| Crystal | Symmetry | System | Method | Remark | Result | experiment |
|---|---|---|---|---|---|---|
| rhombohedral CdMgO4Zn2 | R3m | (0001) in-plane biaxial strain of +1.5% | PBE | - | cell parameter a 3.389 Å; unit-cell parameter c 32.95 Å; theoretical density 5.038 g/cm³; average nearest-neighbor distance 2.020 Å; shortest Mg–neighbor distance in the first coordination shell 1.971 Å; maximum distance from Mg to its first-shell neighbors 2.041 Å | - |
| monoclinic Mo3W2 | C2/m | uniaxially strained by +1% along [001] | PET-OMAD-S (machine-learned potential) | - | ΔE vs. the undeformed cell 1.250 meV/atom; stress along the uniaxial loading direction (positive for tension) 2.478 GPa | - |
| trigonal S5Se3VW3 | P3m1 | (0001) in-plane biaxial strain of +1% | rev-vdW-DF2 | - | computed band gap 0.0 eV | - |
| orthorhombic iron(II) disulfide | - | uniaxially strained by +0.8% along [001] | PET-MAD-S 1.6+D3(BJ) (machine-learned potential) | without LO-TO splitting | highest Γ-point phonon frequency 457 cm^-1 | unstrained FeS2 (Pnnm): highest zone-centre phonon = 455 cm⁻¹ (Raman scattering) |
| Mg2SSe | P-4m2 | -1% uniaxial strain along [110] | PBEsol | without LO-TO splitting | highest Γ-point phonon frequency 328 cm^-1 | - |
| monoclinic Ge4SSe7 | C2 | (010) in-plane biaxial strain of +0.5% | r2SCAN | - | hole effective mass (harmonic mean over directions) 0.540 mₑ; ΔE vs. the undeformed cell 0.235 meV/atom; average of the two in-plane principal stresses (tension taken as positive) 0.264 GPa | - |
| tetragonal GdKRu2S6 | P4/mmm | - | r2SCAN | - | D(E) averaged from about 0.2 eV below to about 0.2 eV above E_F 0.740 states/eV per atom; spin polarisation near the Fermi level -5.34 % | - |
| hexagonal chromium monophosphide (CrP) | P-6m2 | - | PBEsol | - | computed band gap 0.0 eV | - |
| orthorhombic HfO6Pb2Zr | Pmm2 | uniaxial ε_[001] = +1.6%, ε_⊥ = 0 | PBE | - | computed band gap 2.2 eV | - |
| 2H-GeSi | - | - | vdW-DF-C09 | - | cell volume per atom 22 Å^3/atom | - |
| SnSiO4 | Cc | -1.2% uniaxial strain along [010] | r2SCAN | - | maximum distance from Si to its first-shell neighbors 1.639 Å; average strain perpendicular to the loading direction 0.092 % | - |
| trigonal AlCu2InO4 | P-3m1 | - | PBE | - | heat of formation -1.5 eV atom⁻¹ | - |
| tetragonal Ba2O6TaZr | P4/mmm | under an applied pressure of 2.5 GPa | PBEsol | - | cell volume per atom 14 Å^3/atom | - |
| SiC | P63mc | -0.8% biaxial strain in the (0001) plane | HSE06@PBE | - | computed smallest direct gap 4.133 eV | unstrained SiC (cubic, F-43m): smallest direct gap = 6.0 eV (300 K) |
| monoclinic Br3Cl3Hf2 | Cm | (001) in-plane biaxial strain of +1% | PBE+D3(BJ) | - | cell parameter a 6.097 Å; b-axis length 11.03 Å; unit-cell parameter c 6.335 Å; theoretical density 5.481 g/cm³; average nearest-neighbor distance 2.541 Å; shortest Cl–neighbor distance in the first coordination shell 2.465 Å | - |
| trigonal Mo4SSe5Te2 | P3m1 | ordered, space group P3m1, 4% unlike pairs | LDA | doubtful: it includes the strain energy of another functional's geometry | heat of formation -0.6 eV atom⁻¹ | - |
| tetragonal potassium tetrafluorogallate (KGaF4) | I-4m2 | - | PBE | - | cell volume per atom 17 Å^3/atom | KGaF4 (Pnma): volume = 14.56 Å³/atom (diffraction) |
| orthorhombic Eu2Rh3Sn5 | Cmc21 | - | PBE+U | - | total magnetic moment per atom 1.4 μB per atom | - |
| tetragonal KNiPS4 | P42/mnm | (001) in-plane biaxial strain of +1% | PET-OMat-S (machine-learned potential) | - | ΔE vs. the undeformed cell 1.021 meV/atom; average of the two in-plane principal stresses (tension taken as positive) 0.577 GPa | - |
| orthorhombic Ge2TiZr | Amm2 | (001) in-plane biaxial strain of +1% | RPBE | - | D(E) averaged from about 0.2 eV below to about 0.2 eV above E_F 0.431 states/eV per atom | - |
| InGaO3 | R32 | - | MACE-MPA-0+D3(BJ) (machine-learned potential) | - | cell volume per atom 11 Å^3/atom | InGaO3 (P63/mmc): volume = 11.42 Å³/atom (diffraction) |
| rhombohedral CGaGeTa | R3m | - | PBE | - | cell volume per atom 17 Å^3/atom | - |
| monoclinic Br3I3Zr2 | Pm | under an applied pressure of 0.5 GPa | PBE+D3(BJ) | - | cell volume per atom 33 Å^3/atom | - |
| VSeS | P-6m2 | on the lattice of WSeS | PBE+D3(BJ) | - | total magnetic moment per atom 0.3 μB per atom | - |